Simulation summary

Ta₂PdSi (I4/mcm) was studied in PBE, where its enthalpy of formation equals -0.36 eV atom⁻¹.

Rb₂AuSb (Cmcm) was studied in r2SCAN, where its enthalpy of formation equals -0.61 eV atom⁻¹.

Within PBE, MgHfPt2Sb2 (I-42d) is found to have an enthalpy of formation of -0.84 eV atom⁻¹.

avogadrite (KBF₄) was studied in r²SCAN+rVV10, where its enthalpy of formation equals -3.29 eV atom⁻¹. In experiments on it, the formation enthalpy is -1882 kJ/mol (298.15 K, National Bureau of Standards critical evaluation of thermochemical measurements).

Within r²SCAN+rVV10, Cs₂ZrCl₄F₂ (C2/m) is found to have an enthalpy of formation of -2.82 eV atom⁻¹.

PbCoCl₄ (I4̄2d) was studied in r²SCAN+U, where its enthalpy of formation equals -1.19 eV atom⁻¹.

MgS₂O₇ (C2) was studied in HSE06, where its enthalpy of formation equals -1.68 eV atom⁻¹.

Within r2SCAN, vacancy-ordered double perovskite Rb₂PtBr₆ is found to have an enthalpy of formation of -1.20 eV atom⁻¹.

LiWO3 (Cc) was studied in r²SCAN+U, where its enthalpy of formation equals -2.22 eV atom⁻¹.

WFeSi (Cmcm) (no spin) was studied in r2SCAN, where its enthalpy of formation equals -0.15 eV atom⁻¹.

Within r²SCAN+U, CsFe₂O₄ (P1̄) is found to have an enthalpy of formation of -1.57 eV atom⁻¹.

Within r2SCAN, Ni₂CdIn (Fm3̄m) is found to have an enthalpy of formation of -0.04 eV atom⁻¹.

Within r2SCAN, ScCrN₂ (R3̄m) is found to have an enthalpy of formation of -1.54 eV atom⁻¹.

Cu₆SnWS₈ (F4̄3m) was studied in r2SCAN, where its enthalpy of formation equals -0.49 eV atom⁻¹.

Within PBE, Sc3Mg4Ni2 (I4/mmm) is found to have an enthalpy of formation of -0.25 eV atom⁻¹.

LuYCl₆ (Fm3̄m) was studied in r²SCAN0, where its enthalpy of formation equals -2.59 eV atom⁻¹.

Ba₄AgCu₂FeO₈ (P4₂/mmc) was studied in r²SCAN+U, where its enthalpy of formation equals -2.00 eV atom⁻¹.

Within r²SCAN+U+rVV10, MnTaO₄ (P1̄) is found to have an enthalpy of formation of -2.70 eV atom⁻¹.

ScTi₄S₅ (C2) was studied in r2SCAN, where its enthalpy of formation equals -1.68 eV atom⁻¹.

NbI₄ (Cmc2₁) was studied in r²SCAN+D4, where its enthalpy of formation equals -0.58 eV atom⁻¹. When it is measured, the formation enthalpy is -260 kJ/mol.

Within r2SCAN, Cs₂TlRuF₆ (Fm3̄m) is found to have an enthalpy of formation of -2.41 eV atom⁻¹.

VBO₃ (C2/m) was studied in PBE, where its enthalpy of formation equals -2.24 eV atom⁻¹.

Within r²SCAN+rVV10, yavapaiite-type BaMo(PO₄)₂ is found to have an enthalpy of formation of -2.63 eV atom⁻¹.

rocksalt CaS was studied in HSEsol, where its enthalpy of formation equals -2.37 eV atom⁻¹. When it is measured, the formation enthalpy is -482 kJ/mol (cubic).